Benchmark for jadeite (NaAlSi2O6) (C2/c)

Volume
- lab: 10.04 Å³/atom (250 K, diffraction)
- lab: 10.05 Å³/atom (268 K, diffraction)
- lab: 10.03 Å³/atom (96 K, diffraction)
- calculated, the RPA on the volume (on PBEsol's orbitals): 10.16 Å³/atom
- calculated, MACE-MPA-0 (machine-learned potential): 10.48 Å³/atom
- calculated, PET-OMat-S+D3(BJ) (machine-learned potential): 10.16 Å³/atom
- calculated, SevenNet-0 (machine-learned potential): 10.42 Å³/atom
- calculated, DFT (PBEsol): 10.16 Å³/atom
- calculated, r2SCAN+rVV10: 9.95 Å³/atom
- calculated, DFT (r2SCAN): 10.06 Å³/atom
- calculated, DFT (PBE): 10.44 Å³/atom

Longitudinal speed of sound
- lab: 8.76 km/s (pyroxene (jadeite))
- lab: 8.7 km/s (jadeite)
- lab: 8.77 km/s (Voigt-Reuss-Hill average of measured elastic constants)
- lab: 8.66 km/s (jadeite, natural sample, exact composition not known)
- calculated, DFT (r2SCAN): 8.78 km/s

Debye temperature
- lab: 719 K (jadeite, from elastic constants)
- lab: 768 K (single crystal, from elastic constants, mean sound speed from measured single-crystal elastic constants)
- calculated, DFT (r2SCAN): 787 K

Formation energy
- lab: -719.87 kcal/mol, or -3.1217 eV/atom (formation enthalpy, jadeite, 298 K)
- lab: -3030 kJ/mol, or -3.14 eV/atom (formation enthalpy, powder, 298.15 K, evaluated HF and molten-salt solution calorimetry)
- calculated, the RPA on formation and cohesion (on r2SCAN's orbitals): -3.07 eV/atom
- calculated, DFT (r2SCAN): -3.007 eV/atom
- calculated, SevenNet-0 (machine-learned potential): -2.784 eV/atom
- calculated, DFT (PBE): -2.732 eV/atom
- calculated, r2SCAN+rVV10: -3.063 eV/atom
- calculated, MACE-MPA-0 (machine-learned potential): -2.904 eV/atom
- calculated, DFT (PBEsol): -2.821 eV/atom

Lattice thermal conductivity at 300 K
- lab: 4.6 W/(m K) (thermal conductivity, jadeite, 298 K, natural)
- lab: 5.6 W/(m K) (thermal conductivity, jadeite, 298 K, average of literature measurements, mostly 20-35 C)
- calculated, Boltzmann equation in r2SCAN: 9.52 W/(m K)
- calculated, DFT (r2SCAN): 8.8 W/(m K)

Static dielectric constant
- lab: 10 (jadeite, 298 K)
- calculated, DFT (PBE): 7.574
- calculated, DFT (r2SCAN): 7.1

Transverse speed of sound
- lab: 5.03 km/s (pyroxene (jadeite))
- lab: 4.75 km/s (jadeite)
- lab: 5.05 km/s (Voigt-Reuss-Hill average of measured elastic constants)
- lab: 5.35 km/s (jadeite, 298 K, Voigt-Reuss-Hill average)
- calculated, DFT (r2SCAN): 5.15 km/s

Shear modulus
- lab: 84 GPa (clinopyroxene)
- lab: 85 GPa (jadeite, single crystal, 298 K, isotropic average)
- calculated, r2SCAN+rVV10: 90 GPa
- calculated, DFT (PBE): 77 GPa
- calculated, DFT (r2SCAN): 88 GPa

Density
- lab: 3.3 g/cm³ (jadeite, specific gravity)
- lab: 3.341 g/cm³ (jadeite (clinopyroxene), X-ray density)
- lab: 3.315 g/cm³ (jadeite, 293 K)
- lab: 3.34 g/cm³ (jadeite, natural jade)
- calculated, DFT (PBEsol): 3.302 g/cm³
- calculated, DFT (r2SCAN): 3.34 g/cm³
- calculated, r2SCAN+rVV10: 3.37 g/cm³
- calculated, DFT (PBE): 3.216 g/cm³

Bulk modulus
- lab: 143 GPa (clinopyroxene, adiabatic)
- lab: 129.2 GPa (jadeite, 300 K, isothermal, K'=4 fixed, XRD compression)
- lab: 136 GPa (jadeite, fitted with K' = 3.4)
- calculated, DFT (PBE): 123 GPa
- calculated, r2SCAN+rVV10: 142 GPa
- calculated, DFT (r2SCAN): 139 GPa